First-principles data

Q: What does r²SCAN+rVV10 give for MgGe$_2$ZrO$_5$ in #156 (+1.5% equibiaxial strain in (0001), other strain components zero)?
A: The direction-averaged hole mass m$_h$ (harmonic mean) is 4.032 m0, the E(ε) − E(0) is 6.016 meV/atom and the average in-plane stress (tensile positive) is 4.114 GPa.

Q: What does DFT (PBEsol) give for FeCo$_2$Pt in #10?
A: The magnetization M is 1.6 μ_B/atom.

Q: What does optB88-vdW give for half-Heusler ZrPdSn?
A: The atomic volume is 22 A^3/atom.
In experiments on it, the volume is 21.05 Å³/atom (diffraction).

Q: What does DFT (PBE) give for cotunnite-type MgH$_2$ (remark: doubtful: it includes the strain energy of another functional's geometry)?
A: The ΔH$_f$ is -0.1 eV/atom.
As measured, MgH2 (rutile, P42/mnm) has a formation enthalpy of -75.3 kJ/mol.

Task: estimate the r2SCAN meta-GGA result for LuY$_2$Ni$_3$Sb$_3$ in #156 (uniaxial strain ∥ [11$\bar{2}$0]: +2%).
Answer: calculated lowest direct bandgap 1.059 eV

Q: What does vdW-DF-cx give for hcp Mg in P63/mmc?
A: The atomic volume is 23 A^3/atom.
Experiment gives Mg (P63/mmc) a volume of 23.79 Å³/atom (diffraction).

Task: estimate the DFT (PBE) result for ordered Ge$_{0.5}$Si$_{0.5}$O$_2$ in #9 ((001) in-plane biaxial strain of -0.8%).
Answer: atomic volume 16 A^3/atom

Q: What does r2SCAN meta-GGA give for BaW6O18 in P6mm (-1.5% biaxial strain in the (0001) plane)?
A: The density of states N(E) averaged over approximately E$_F$ ± 0.4 eV is 0.144 states/eV per atom.

Task: estimate the DFT-LDA result for MgCdZnO$_3$ in #156 ((11$\bar{2}$0) in-plane biaxial strain of +1%).
Answer: calculated lowest direct bandgap 0.920 eV

Q: What does PBE+D3(BJ) give for NbWMo$_2$Se$_8$ in #44 ((010) in-plane biaxial strain of +1.5%)?
A: The E(ε) − E(0) is 5.771 meV/atom and the average in-plane stress (tensile positive) is 3.089 GPa.

Q: What does DFT (PBEsol) give for ordered PbGe$_{0.5}$Si$_{2.5}$ in #8?
A: The atomic volume is 24 A^3/atom.

Task: estimate the DFT (PBE) result for anatase HfO$_2$.
Answer: calculated lowest direct bandgap 4.884 eV
Experimentally, HfO2 (monoclinic, P21/c) has a smallest direct gap of 5.61 eV (powder, 300 K, diffuse reflectance).

Q: What does r²SCAN+rVV10 give for In$_2$SbF in #187 (remark: doubtful)?
A: The density of states N(E) averaged over approximately E$_F$ ± 0.2 eV is 0.417 states/eV per atom.

Task: estimate the DFT-LDA result for Nb$_4$AlC$_3$ MAX phase ([1$\bar{1}$00], [11$\bar{2}$0] shear strain component = +1.2%).
Answer: density of states N(E) averaged over approximately E$_F$ ± 0.4 eV 0.291 states/eV per atom

Task: estimate the PBE+D3(BJ) result for ordered Ge$_{0.5}$Si$_{0.5}$N in #160 ((0001) in-plane biaxial strain of -2%).
Answer: lattice parameter a 2.886 Å, unit cell dimension c 21.01 Å, volumetric mass density 4.231 g/cm^3, mean NN distance 1.806 Å, shortest Ge–neighbor distance in the first coordination shell 1.990 Å and longest Ge–X distance (X = first-shell neighbor) 1.990 Å

Task: estimate the rev-vdW-DF2 result for In$_2$B$_3$N$_5$ in #42.
Answer: atomic volume 12 A^3/atom

Q: What does DFT (PBEsol) give for hcp Ir ((0001) in-plane biaxial strain of +2%)?
A: The density of states N(E) averaged over approximately E$_F$ ± 0.2 eV is 1.262 states/eV per atom and the average in-plane stress (tensile positive) is 12.38 GPa.

Task: estimate the DFT (PBEsol) result for In$_2$Te$_3$ in #169.
Answer: atomic volume 35 A^3/atom
Experiment gives In2Te3 (F-43m) a volume of 35.18 Å³/atom (diffraction).

Task: estimate the GW (G₀W₀@LDA) result for BaMg$_2$Bi$_2$ in #164 (under uniaxial strain of +2.4% in the [0001] direction, other dimensions fixed).
Answer: calculated band gap E$_g$ 1.1 eV

Q: What does DFT (PBE) give for Au2GaAlS4 in I-4 (at 6 GPa)?
A: The atomic volume is 20 A^3/atom.

Q: What does DFT (PBEsol) give for marcasite-type RuAs$_2$ in #58?
A: The lattice parameter a is 5.432 Å, the b-axis length is 6.171 Å, the unit cell dimension c is 2.966 Å, the volumetric mass density is 8.380 g/cm^3, the mean NN distance is 2.434 Å and the shortest As–neighbor distance in the first coordination shell is 2.434 Å.
In the lab, it shows a = 5.41, b = 6.17 Å (on the paper's own axes) and a density of 8.364 g/cm³ (loellingite, 298 K).

Task: estimate the WC result for Ti$_3$HfCN$_3$ in #38 (+2.25% equibiaxial strain in (100), other strain components zero).
Answer: calculated band gap E$_g$ 0.0 eV

Q: What does DFT (PBE) give for BaSrRu2O6 in Imm2 (-2.4% biaxial strain in the (001) plane, other dimensions held)?
A: The magnetization M is 0.4 μ_B/atom.

Task: estimate the DFT (PBE) result for InGaAlN$_3$ in #36.
Answer: calculated band gap E$_g$ 1.5 eV